DFT-LDA run on CrPCl in P-6m2, at 6 GPa finished: theoretical band gap = 0.00 eV
DFT (PBE) run on ZrVW in Imma finished: lattice constant a = 5.310 Å, lattice constant b = 5.325 Å, lattice constant c = 7.479 Å, density = 10.24 g/cm³, mean distance to the nearest neighbour = 2.802 Å, shortest distance from Zr to its first shell of neighbours = 3.104 Å
DFT (PBE) run on AuInSnO4 in Pmc21 finished: volume = 13.8 Å³/atom
r2SCAN meta-GGA run on ZrTi3O8 in P-4m2, biaxial ε∥ = -1.2%, (110) plane finished: strain normal to the (110) plane = 1.347 %
r²SCAN+D3(BJ) run on CsCdAs3O6 in R3 finished: mean electron mass = 0.90 m_e
DFT (PBE) run on SmFe3Al9 in C2/m finished: energy of formation = -0.38 eV/atom
PET-MAD-S 1.6+D3(BJ) (machine-learned potential) run on indium monosulfide (InS) in P-6m2, biaxial ε∥ = +3%, (0001) plane finished: volume = 27.1 Å³/atom; vs measured: unstrained InS (Pnnm): volume = 23.29 Å³/atom (diffraction)
r2SCAN meta-GGA run on antiperovskite Ca3SnO, under +2.25% shear between [001] and [110] finished: mean distance to the nearest neighbour = 2.608 Å, shortest distance from Ca to its first shell of neighbours = 2.414 Å, longest distance from Ca to its first shell of neighbours = 2.414 Å
DFT-LDA run on Pt3Au in Pm-3m (remark: doubtful: it includes the strain energy of another functional's geometry) finished: energy of formation = 0.07 eV/atom
DFT (PBEsol) run on Mn2Ni4MgGa in R-3m finished: density = 7.569 g/cm³, mean distance to the nearest neighbour = 2.462 Å, lattice constant a = 4.080 Å, lattice constant c = 20.03 Å, mean distance from the Mg site to its 14 nearest neighbours = 2.680 Å
DFT (PBEsol) run on 4H-silicon carbide in P63mc, biaxial ε∥ = -1.6%, (0001) plane finished: mean electron mass = 0.34 m_e; vs measured: unstrained SiC (4H, P63mc): electron mass = 0.4 m_e (per valley with 3 valleys, used for Richardson constant on (0001))
DFT (PBEsol) run on Bi2FeAlO6 in R3, biaxial ε∥ = -2%, (0001) plane (remark: not the ground state; doubtful) finished: energy relative to the unstrained cell = 10.58 meV/atom
vdW-DF-cx run on Cs5Cl3Br2 in Cmmm finished: hole mass (harmonic mean over directions) = 1.259 m_e
MACE-MPA-0 (machine-learned potential) run on Sc5InN6 in P2/m finished: shear modulus (Hill average) = 139.2 GPa, Young's modulus (Hill average) = 334.8 GPa
DFT (PBEsol) run on In6Al2P7As in P3m1, keeping the Ga6Al2P7As lattice finished: hole mass (harmonic mean over directions) = 0.325 m_e
WC run on LuAuSn in P63mc, under 1.5 GPa pressure finished: volume = 21.9 Å³/atom; vs measured: LuAuSn (F-43m) at ambient pressure: volume = 23.58 Å³/atom (diffraction)
DFT (PBEsol) run on WMoS4, free-standing 2D crystal, in-plane uniaxial ε = -1%, ⊥ shortest lattice translation finished: ionization energy = 5.84 eV
DFT (PBE) run on In3GaN4 in Pm, biaxial ε∥ = +1.5%, (001) plane finished: theoretical band gap = 0.00 eV
PBE+D3(BJ) run on Mg2ZnO3 in P-3m1, (0001) in-plane biaxial strain of +3%, no out-of-plane cell relaxation finished: energy relative to the unstrained cell = 20.24 meV/atom, mean in-plane stress, positive in tension = 10.59 GPa
DFT (PBEsol) run on Ta3NiSi4 in Pm finished: density = 10.29 g/cm³, mean distance to the nearest neighbour = 2.402 Å, lattice constant a = 4.895 Å, lattice constant b = 3.743 Å, lattice constant c = 6.384 Å, β of the conventional cell = 100.1 °
PET-MAD-S 1.6 (machine-learned potential) run on Hf3Ge3N8 in C2 (remark: without LO-TO splitting) finished: top optical phonon = 862 cm-1
DFT (PBEsol) run on Cd2SSe in R-3m, (0001) in-plane biaxial strain of +1.6%, no out-of-plane cell relaxation (remark: doubtful: the average over energy may be far from the value at the Fermi level itself, and can even change the other way) finished: density of states within about 0.2 eV of the Fermi level = 0.133 states/eV per atom
r2SCAN meta-GGA run on Hf3CrN4 in C2/m finished: theoretical band gap = 0.00 eV
PET-OMat-S (machine-learned potential) run on Ga2AlP3 in Cmc21, biaxial ε∥ = +1.6%, (100) plane finished: energy relative to the unstrained cell = 5.565 meV/atom, mean in-plane stress, positive in tension = 2.632 GPa